Simulation summary

When ZrTaSnSe6 (space group Cm) is calculated with optPBE-vdW, the volume per atom is 26 A^3/atom. When NbPdSi (space group Pnma) (-1% uniaxial strain along [100]) is calculated with PBEsol, the volume per atom is 15 A^3/atom. We ran PBEsol on NbGe2 (space group I4/mmm) ((001) plane strained biaxially by +1.5%) and found that its volume per atom is 16 A^3/atom. When WPd2Se6 (space group C2/m) is calculated with rVV10, the volume per atom is 22 A^3/atom. We ran PBEsol on Y2ZnSnO6 (space group C2/m) (under 7.5 GPa) and found that its volume per atom is 12 A^3/atom. We ran r²SCAN on Co3Al2Se6 (space group R3) and found that its volume per atom is 24 A^3/atom. When Mg2Zn2SSe2Te (space group Amm2) is calculated with MACE-MPA-0 (machine-learned potential), the volume per atom is 26 A^3/atom. When C3H6NSb (space group C2/c) (under 3 GPa) is calculated with HSE06+D3(BJ), the volume per atom is 10 A^3/atom. In experiments on C3H6NSb (C2/c) at ambient pressure, the volume is 12.48 Å³/atom (173 K, diffraction).